DFT results

crystal & space group & system & expt. & functional & remark & result \\
\hline
CoRuAl2 & P4/mmm & +3% uniaxial strain along [001] & - & PBE & - & average volume per atom 13 Å3/atom \\
Y2CdSe4 & P3m1, No. 156 & - & - & PBE & - & average volume per atom 34 Å3/atom \\
fluorite hafnia & - & - & HfO2 (phase not stated): band gap 5.8 eV & AM05 & - & theoretical E_gap 3.8 eV \\
Cr4Mn19B2C4 & Imm2, No. 44 & - & - & PBE & - & heat of formation -0.1 eV per atom \\
Zr3SiO8 & P2/m & - & - & rigid-ion Morse (force field) & - & average volume per atom 12 Å3/atom \\
Cs2Zn3N2Se & P6/mmm, No. 191 & at 3 GPa & - & LDA & - & theoretical E_gap 0.9 eV \\
Zr3GeO8 & Pmmm & +1% uniaxial strain along [010] & - & PBE & - & m_h* (harmonic average over directions) 2.178 m_e; E(ε) − E(0) 1.089 meV/atom; σ (uniaxial, tension positive) 3.131 GPa \\
beta-Ge3N4 & P63/m & - & - & PBE & - & theoretical E_gap 1.7 eV \\
Sn2HgSeTe2 & P-3m1 & -1.5% biaxial strain in the (0001) plane, other dimensions held & - & PET-MAD-S 1.6 (machine-learned potential) & - & E(ε) − E(0) 4.401 meV/atom; ⟨σ_∥⟩ (tension positive) -1.639 GPa \\
Ba2TiSnO6 & Pmm2 & +2.4% biaxial strain in the (100) plane & - & PBE & - & longest Ba–neighbour distance in the first coordination sphere 3.072 angstrom; (100) out-of-plane strain -1.469 % \\
B11 TiAg & P4/nmm & - & - & PBEsol & - & density of states within about 0.2 eV of the Fermi energy 0.479 states/eV per atom; direction-averaged ω_p 4.345 eV; intraband plasma energy for polarisation parallel to the basal plane 4.692 eV; unscreened plasma frequency along c 3.550 eV; ρ × λ (directional average) 17.14 10⁻¹⁶ Ω m²; ρλ figure of merit for basal-plane transport 16.47 10⁻¹⁶ Ω m² \\
ordered Cd0.75Hg0.25S0.75Se0.25 & Pm, No. 6 & - & - & PBEsol & without LO-TO splitting & highest optical phonon frequency at Γ 287 1/cm \\
ordered SnS1.75Te0.25 & R3m, No. 160 & - & - & HSE06@PBE & - & theoretical E_gap 0.8 eV \\
ScGa2N3 & Imm2, No. 44 & - & - & MACE-MPA-0+D3(BJ) (machine-learned potential) & - & lowest zone-center optical phonon frequency (negative if imaginary) 137.0 1/cm \\
K2Na2GeSe4 & Fddd, No. 70 & - & - & PBE & - & density 2.987 g/cm³; average distance from each atom to its closest neighbor 2.711 angstrom; lattice constant a 7.386 angstrom; b lattice parameter 14.51 angstrom; c-axis length 21.27 angstrom; average distance from the Na site to its 2 nearest neighbors 2.834 angstrom \\
MnBi2Te4 & - & isolated sheet & - & PBE & - & total magnetic moment per atom 0.7 μB/atom \\
Ru3Rh & P-6m2, No. 187 & under biaxial strain of -1% in the (0001) plane & - & PET-MAD-S 1.6 (machine-learned potential) & - & E(ε) − E(0) 4.817 meV/atom; ⟨σ_∥⟩ (tension positive) -5.831 GPa \\
Sr3Cr2InO8 & Pmm2, No. 25 & - & - & PBE+U & - & average volume per atom 13 Å3/atom \\
ZnSiO3 & C2/m & - & ZnSiO3 (amorphous): density 3.86 g/cm³ (glass) & PBEsol & - & lattice constant a 12.19 angstrom; b lattice parameter 2.818 angstrom; c-axis length 5.723 angstrom; density 4.958 g/cm³; average distance from each atom to its closest neighbor 1.764 angstrom; β (conventional cell) 105.4 deg \\
Na3Au & Fm-3m, No. 225 & - & - & PET-OMat-S (machine-learned potential) & - & heat of formation -0.2 eV per atom \\
B11 TiCu & - & at 3 GPa & TiCu (P4/nmm) at ambient pressure: volume 14.22 Å³/atom (diffraction) & PBEsol & - & average volume per atom 14 Å3/atom \\
YSc2N3 & P2_1/m, No. 11 & - & - & r2SCAN & - & average volume per atom 13 Å3/atom \\
TiV & Pmmn, No. 59 & using the TiTa cell parameters & - & PBEsol & doubtful & Fermi-surface average of v_F 2.077 10⁵ m/s \\
HfV3O8 & Pmmm & - & - & MACE-MPA-0 (machine-learned potential) & - & average volume per atom 11 Å3/atom \\
ordered Hf0.5Zr0.5S2 & - & isolated sheet, +0.8% uniaxial strain along the shortest lattice vector & - & PBEsol & - & theoretical min. direct gap 1.061 eV \\
Sc6InN7 & R-3m, No. 166 & under biaxial strain of +2% in the (0001) plane & - & PBEsol & - & lattice constant a 3.252 angstrom; c-axis length 53.82 angstrom; density 4.878 g/cm³; average distance from each atom to its closest neighbor 2.265 angstrom; minimum first-shell coordination distance d_min of In 2.320 angstrom; longest In–neighbour distance in the first coordination sphere 2.320 angstrom \\
Mg3Zn2O5 & R-3m & +3% uniaxial strain along [0001] & - & PBE & - & m_h* (harmonic average over directions) 1.177 m_e; E(ε) − E(0) 7.434 meV/atom; σ (uniaxial, tension positive) 8.341 GPa \\
rhombohedral BiAlO3 & R3c & - & - & PBEsol & - & theoretical E_gap 2.8 eV \\
MnZnS2 & Cm, No. 8 & - & - & PBEsol & - & average volume per atom 20 Å3/atom \\
zirconium diselenide & - & isolated sheet, using the PtSe2 cell parameters & - & PBEsol & - & theoretical min. direct gap 1.029 eV \\
SnGeBi4Se8 & - & sheet & - & LDA & doubtful & work function Φ 5.8 eV \\
TiNb2Si6 & C222 & - & - & r2SCAN & - & density of states within about 0.2 eV of the Fermi energy 0.237 states/eV per atom \\